{"formula": "zinc-blende beryllium telluride", "xc": "PBEsol", "average volume per atom [Å^3/atom]": 22.0}
{"formula": "B₂NAs", "sg": "P4̄m2, tetragonal", "case": "pressure: 6 GPa", "xc": "PET-OMat-S (machine-learned potential)", "average volume per atom [Å^3/atom]": 9.4}
{"formula": "ordered Sc₀.₂₅Ga₀.₂₅Al₀.₅N", "sg": "P4mm, tetragonal", "case": "uniaxial strain ∥ [001]: +2%", "xc": "PET-MAD-S 1.6 (machine-learned potential)", "average volume per atom [Å^3/atom]": 9.5}
{"formula": "Ba2ZnWO6", "sg": "Fm-3m", "xc": "PBE", "average volume per atom [Å^3/atom]": 13.9, "experimental value": "volume = 13.37 Å³/atom (diffraction)"}
{"formula": "ordered Sn₀.₅Si₀.₅O₂", "sg": "I4̄, tetragonal", "xc": "PET-OMat-S (machine-learned potential)", "average volume per atom [Å^3/atom]": 18.5}
{"formula": "α-Sn", "sg": "Fd-3m", "case": "+0.75% biaxial strain in the (110) plane", "xc": "PET-OMAD-S (machine-learned potential)", "average volume per atom [Å^3/atom]": 35.1, "experimental value": "unstrained Sn (Fd-3m): volume = 34.19 Å³/atom (diffraction)"}
{"formula": "La₄PSe₃", "sg": "Pm3̄m, cubic", "xc": "PET-OMAD-S (machine-learned potential)", "average volume per atom [Å^3/atom]": 27.2}
{"formula": "Pt₂CuAl", "sg": "P4/mmm, tetragonal", "xc": "MACE-MPA-0 (machine-learned potential)", "average volume per atom [Å^3/atom]": 14.1}
{"formula": "ordered ZnS₀.₅Te₀.₅", "sg": "P3m1, trigonal", "xc": "PBE", "average volume per atom [Å^3/atom]": 24.6}
{"formula": "B₄AsN₃", "sg": "P4̄3m, cubic", "xc": "GFN1-xTB (tight binding)", "average volume per atom [Å^3/atom]": 7.7}
{"formula": "ordered Ga₀.₅Al₀.₅P", "sg": "P3m1, trigonal", "case": "uniaxial strain ∥ [0001]: -2%", "xc": "PET-OMat-S (machine-learned potential)", "average volume per atom [Å^3/atom]": 20.6}
{"formula": "LiNbO2", "sg": "P63/mmc", "case": "at 16 GPa", "xc": "PET-MAD-S 1.6 (machine-learned potential)", "average volume per atom [Å^3/atom]": 8.7, "experimental value": "LiNbO2 (P63/mmc) at ambient pressure: volume = 9.66 Å³/atom (diffraction)"}